First-principles data

Compound, Symmetry, lab value, Theory, Remark, ΔEf [eV atom⁻¹]
Mn2ThGe2, No. 139, -, SevenNet-l3i5 (machine-learned potential), -, -0.50
Li7Sn2, Cmmm, "formation enthalpy = -360.9 kJ/mol, or -0.4156 eV/atom (powder, calorimetry)", PBEsol, -, -0.40
MgSiO3, No. 12, "MgSiO3 (enstatite, Pbca): formation enthalpy = -1548.9 kJ/mol (298 K)", PBE, -, -2.76
orthorhombic SnCd2O4, -, -, LDA, doubtful: it includes the strain energy of another functional's geometry, -1.63